First-principles data

InP | PBE+D3(BJ) (remark: without LO-TO splitting) | maximum zone-center phonon frequency (no LO-TO splitting) 302 cm^-1; vs measured: highest zone-centre phonon 306.9 cm⁻¹ (zinc blende (B3), confocal micro-Raman)
GaVC2 (P3m1) | DFT-PBE | density of electronic states g(E) within roughly 0.2 eV on either side of the Fermi level 0.278 states/eV per atom
trigonal ordered BaHf0.5Ti0.5Se3 (P-3m1) | DFT-PBEsol | unit cell dimension a 7.016 Å | c lattice constant 6.090 Å | mass density 6.235 g/cm³ | mean NN distance 2.760 Å | d_min(Ba–first shell) 3.509 Å | longest Ba–X distance (X = first-shell neighbor) 3.689 Å
Zr2InS3 (P-3m1), at 0.5 GPa | DFT-PBE | atomic volume 21.7 A^3/atom
cubic Mn2Ta2O7 (Fd-3m), +1.6% (001) biaxial strain, out-of-plane dimension fixed | SevenNet-l3i5 (machine-learned potential) (remark: not the ground state) | E_strain 7.362 meV/atom | mean biaxial stress (tension positive) 5.621 GPa
monoclinic NbWSi4 (C2/m), (001) in-plane biaxial strain of -3% | DFT-r2SCAN | unit cell dimension a 8.353 Å | lattice constant b 3.143 Å | c lattice constant 6.606 Å | mass density 8.004 g/cm³ | mean NN distance 2.588 Å | d_min(Si–first shell) 2.584 Å
orthorhombic AlCoPtNi (Pmmm), under uniaxial strain of +2% in the [001] direction, other dimensions fixed | DFT-PBEsol | mean NN distance 2.575 Å | d_min(Al–first shell) 2.575 Å | longest Al–X distance (X = first-shell neighbor) 2.631 Å
rock-salt AgCl (Fm-3m) | WC | theoretical bandgap energy 0.72 eV; vs measured: band gap 3.3 eV (approximate)